PBE gives a sheet of Hf3ZrSSe7 [Cm] (1 layer) a valence band maximum below the vacuum level of 5.73 eV.
PBE gives substitutional Na on the Zr site in Zr2FeCo3 [R-3m] (dopant: Na, 12.5%) a DOS within ~0.4 eV of EF of 1.115 states/eV per atom, a spin polarization near the Fermi level of -31.73 %, a net spin magnetization integrated over the cell of 15.42 μ_B and a maximum site-projected spin moment of 2.156 μ_B.
WC gives the ScAlN2(11-20) surface [P3m1] (6.7 Å thick layer) an electron affinity (EA) of 1.79 eV.
PBEsol0 gives Cu3TeS3Cl [Cm] (at a (11-20) biaxial strain of +0.5%) a calculated widest gap in the density of states around EF of 2.385 eV and a calculated HOMO-LUMO energy gap ΔEHL of 2.385 eV.
HSE06@PBE gives a (001) film of ZrSiO4 (zirconium orthosilicate) (t ≈ 8 Å, outermost O atoms replaced with Se) a calculated bandgap of 1.24 eV.
HSE06@PBE predicts that the alpha-cristobalite germania(001) surface [P41212] (7.2 Å thick layer) has a calculated bandgap of 4.15 eV. When bulk GeO2 (amorphous) is measured, the optical gap is 5.6 eV (absorption edge, fused glass).
MACE-MPA-0 (machine-learned potential) gives a (001) slab of LaYO3 (lanthanum yttrium oxide) [C2/m] (17.2 Å thick layer) a surface energy γ of 0.68 J m⁻².
PBEsol gives the (10-10) surface of BaTaS3 [P63/mmc] (5.9 Å film) an E_vac − EF of 2.93 eV.
LDA gives a (100) slab of Hf2Si (dihafnium silicide) [I4/mcm] (12.9 Å thick layer) a surface energy γ of 2.93 J m⁻².
PBE+D4 predicts that a sheet of BiAlS3 [P3m1] (3 ML) (remark: doubtful) has an electron affinity (EA) of 3.68 eV.
PBE0 gives substitutional S on the I site in AgO4I [I-42m] (sublattice concentration 1/4) a calculated widest gap in the density of states around EF of 1.948 eV and a calculated HOMO-LUMO energy gap ΔEHL of 0.000 eV. Measurements on undoped AgO4I (I41/a) find a band gap of 1.69 eV (direct).
PBEsol gives Mg substituting for Zn in Cu2ZnSnS4 [I-4] (1 in 4) a lattice parameter a of 5.392 Å, a c of 10.81 Å, an average nearest-neighbor distance at the 4-coordinate dopant site of 2.427 Å and a change in average atomic volume of 1.033 %.
HSE03 gives a sheet of SnGeSe4 a valence band maximum below the vacuum level of 6.13 eV.
PW91 predicts that Cd8TeSe7 [P3m1] has a hole effective mass mh* harmonically averaged over directions of 0.150 m₀.
HSE06 gives the rock salt lead(II) selenide(001) surface (6.2 Å thick layer) an electron affinity (EA) of 2.90 eV. As measured, PbSe (Fm-3m) has an electron affinity of 4.2 eV.
r2SCAN gives InAl3O6 [R3] (remark: doubtful: it includes the strain energy of another functional's geometry) a ΔEf of -2.94 eV atom⁻¹.
PBE gives the zinc blende tin carbide(110) surface [F-43m] (film thickness: 9.0 Å, termination: H) an electron affinity (EA) of 2.83 eV.
PBE gives the (100) surface of Ag2CuSn [Pmn21] (4.6 Å film) an E_vac − EF of 4.43 eV.
PBEsol predicts that a sheet of Mo4SeS3Te4 (remark: doubtful) has an electron affinity (EA) of 4.60 eV.
PBEsol gives Bi substituting for Nb in Ba3ZrNb2O9 [P-3m1] (25% Bi) a DOS within ~0.4 eV of EF of 0.143 states/eV per atom.
r2SCAN predicts that a neutral Cd monovacancy (site 2 of 2) in Cd4Te3Se [R3m] (32-atom supercell at -3% equibiaxial strain parallel to (111), pure elements as reservoirs) (remark: doubtful: it includes the strain energy of another functional's geometry) has a formation energy E_f of 1.71 eV.
PBEsol predicts that the trigonal tellurium(0001) surface (6.0 Å thick layer) has a mean nearest-neighbour (NN) spacing of 3.031 Å, a height difference between the highest and lowest nuclei in the film of 3.456 Å and a shortest interatomic distance of 3.031 Å.
MS2 predicts that a neutral Al-on-In antisite (next to 4 As) in In3Al2P2As3 [Cm] (30-atom cell, from the pure elements) (remark: doubtful: it includes the strain energy of another functional's geometry) has a formation energy E_f of -0.72 eV.
PET-OMat-S (machine-learned potential) gives SnSi2Ge3 [I-4m2] a ΔEf of 0.07 eV atom⁻¹.
revPBE predicts that the AlBAsSb(11-20) surface [R3m] (3.9 Å thick layer) (remark: doubtful: it includes the strain energy of another functional's geometry) has a surface energy γ of 0.48 J m⁻².
vdW-DF2 gives NaMnSb [P4/nmm] a maximum site-projected spin moment of 3.834 μ_B. Experiment gives it an ordered moment of 4.08 μB (powder, for Mn, 24 K, neutron diffraction).
r2SCAN gives substitutional Ta on the Ti site (site 2 of 3) in Ti3NbC2 [Imm2] (dopant: Ta, 8.33%) a DOS within ~0.4 eV of EF of 0.597 states/eV per atom.
vdW-DF-C09 predicts that the CdPbSSe(11-20) surface [R3m] (6.1 Å thick layer) (remark: doubtful: it includes the strain energy of another functional's geometry) has a surface energy γ of 0.64 J m⁻².
r2SCAN gives HfZr5Si2O16 [I-4m2] a ΔEf of -3.60 eV atom⁻¹.
PBE predicts that a neutral Sc vacancy in ScTaInC [P-6m2] (32-atom cell, from the pure elements) (remark: doubtful: it includes the strain energy of another functional's geometry) has a formation energy E_f of 4.16 eV.
PBE predicts that a neutral O vacancy (6-fold site) in A-type Y2O3 [P-3m1] (30-atom cell, Y-rich) (remark: doubtful: it includes the strain energy of another functional's geometry) has a formation energy E_f of 0.36 eV.
r2SCAN gives a sheet of MoSeTe [P-3m1] (2 layers) an electron affinity (EA) of 3.55 eV.